Simulation summary

| crystal | space group | system | method | remark | result | lab value |
|---|---|---|---|---|---|---|
| zinc-blende Si₀.₅Ge₀.₅ | - | +2.25% [110] uniaxial strain | WC | - | cell volume per atom 21.7 Å³ per atom | - |
| B2 NiMn | Pm3̄m, no. 221 | +3% [111] uniaxial strain | DFT-LDA | - | cell volume per atom 11.5 Å³ per atom | unstrained NiMn (Pm-3m): volume = 13.23 Å³/atom (diffraction) |
| In5GaAs2Bi4 | C2 | - | r2SCAN+SOC | - | ΔH_f -0.13 eV per atom | - |
| KInGe | P6̄m2, no. 187 | - | MACE-MPA-0 (machine-learned potential) | without LO-TO splitting | highest-frequency Γ mode without LO–TO splitting 194 cm-1 | - |
| Ta₂Mo₄C₃N₃ | P3m1, no. 156 | - | DFT (PBEsol) | doubtful | resistivity ρ at 300 K 31.1 μΩ cm | - |
| Zr6AgIn | Pm-3 | - | vdW-DF-cx | - | cell volume per atom 21.2 Å³ per atom | - |
| Hf₂N₂S | P6₃/mmc, no. 194 | - | rev-vdW-DF2 | - | cell volume per atom 14.1 Å³ per atom | - |
| Ti₂AlRh | P4/mmm, no. 123 | - | MACE-MPA-0 (machine-learned potential) | doubtful: it relaxed to a cell whose proportions differ from the given one's by over 8%; without LO-TO splitting | highest-frequency Γ mode without LO–TO splitting 342 cm-1 | - |
| Zr₄FePd | P4/mmm, no. 123 | - | rev-vdW-DF2 | - | total magnetic moment per atom 0.11 μB per atom | - |
| RbK₂TlBr₄ | P2/m, no. 10 | (001) biaxial strain, ε = +3.6% | MACE-MPA-0 (machine-learned potential) | - | cell volume per atom 40.3 Å³ per atom | - |
| AlIn3SbAs3 | Pm | - | DFT (PBEsol) | - | bulk modulus B 54 GPa | - |
| K₂BaMo₂O₈ | R3̄m, no. 166 | - | r2SCAN meta-GGA | doubtful | direction-averaged hole mass m_h (harmonic mean) 4.289 m_0 | - |